First-principles data

compound	space group	case	measured	theory	volume [Å^3/atom]
InCuGa2O4	#187	-	-	MACE-MPA-0 (machine-learned potential)	12
cubic Ag2O	Pn-3m	-1.6% biaxial strain in the (001) plane	unstrained Ag2O (Pn-3m): volume 17.98 Å³/atom (diffraction)	DFT (PBEsol)	17